Computed values

compound, space group, case, theory, remark, ΔEf [eV/atom], measured
tantalum monoarsenide (TaAs), #186, -, MACE-MPA-0 (machine-learned potential), -, 0.10, -
Ni4In, #187, -, DFT-PBEsol, -, 0.28, -
CsCl-type CaHg, #221, -, SevenNet-l3i5 (machine-learned potential), -, -0.56, "formation enthalpy = -114 kJ/mol (298 K, Knudsen effusion mass spectrometry)"
CaZrPd4P4, #12, -, DFT-PBE, -, -0.77, -
CoNi2Cu2, #160, -, AM05, doubtful: it includes the strain energy of another functional's geometry, 0.04, -
Si2GeSb4, #11, -, DFT-PBE, -, 0.34, -
KAg2BN2, #139, -, DFT-r2SCAN, -, -0.02, -
GeSb2STe3, #44, -, DFT-PBE, -, -0.01, -
FeGaO2Cl2, -, two-dimensional crystal, DFT-PBEsol, -, -1.32, -
CaBe2Ge2, #129, -, WC, doubtful: it includes the strain energy of another functional's geometry, -0.34, -
PbAl2ZrO6, #123, -, DFT-PBEsol, -, -2.60, -
Fe4Co3Pd, #123, -, DFT-PBEsol, -, -0.01, -
ordered AlP0.875As0.125, #25, -, MACE-MPA-0 (machine-learned potential), -, -0.62, -
K2Ge2Si2O7, #164, -, SevenNet-0 (machine-learned potential), -, -2.24, -
ScNbSe2Te2, -, two-dimensional crystal, PET-MAD-S 1.6 (machine-learned potential), -, -1.01, -
AuCuSn2, P-31m, -, DFT-PBE, doubtful: it includes the strain energy of another functional's geometry, -0.09, -
LiNbO3, P4/mbm, -, MS2, doubtful: it includes the strain energy of another functional's geometry, -2.46, "LiNbO3 (rhombohedral, R3c): formation enthalpy = -1342 kJ/mol (powder, 298 K, oxide melt solution calorimetry with thermochemical cycle)"
lithium zinc antimonide (LiZnSb), #129, -, DFT-r2SCAN, -, -0.40, -
ordered Hf0.75Ti0.25O2, #121, -, SevenNet-l3i5 (machine-learned potential), -, -3.38, -
CdSnSi2O7, #5, -, DFT-PBEsol, -, -2.26, -
ordered Ga0.5Al0.5P0.5Sb0.5, #156, -, DFT-r2SCAN, -, -0.31, -
PtRu3SiGe3, #6, -, DFT-PBEsol, doubtful: it includes the strain energy of another functional's geometry, -0.40, -
KLaHf2O6, P4/mmm, -, DFT-PBE, -, -3.22, -
InGa3N3As, #156, -, DFT (LDA), -, -0.30, -
InGaSe2, P4/mmm, -, SevenNet-l3i5 (machine-learned potential), -, -0.38, -
ordered Ba0.5Sr0.5F2, #74, -, DFT-PBE, -, -3.89, -
ZrSn4S8Se2, P3m1, -, WC, doubtful: it includes the strain energy of another functional's geometry, -0.65, -
Lu4Fe13C4, #65, -, DFT-PBE, -, -0.09, -
HfWO5, I4mm, -, r2SCAN+D3(BJ), -, -2.72, -
ordered HgS0.8Te0.2, #119, -, PET-MAD-S 1.6 (machine-learned potential), -, -0.21, -
Al3B3N4P2, #156, -, PET-MAD-S 1.6 (machine-learned potential), doubtful: it includes the strain energy of another functional's geometry, -0.22, -
Ga4PN3, P-43m, -, DFT-PBEsol, -, -0.36, -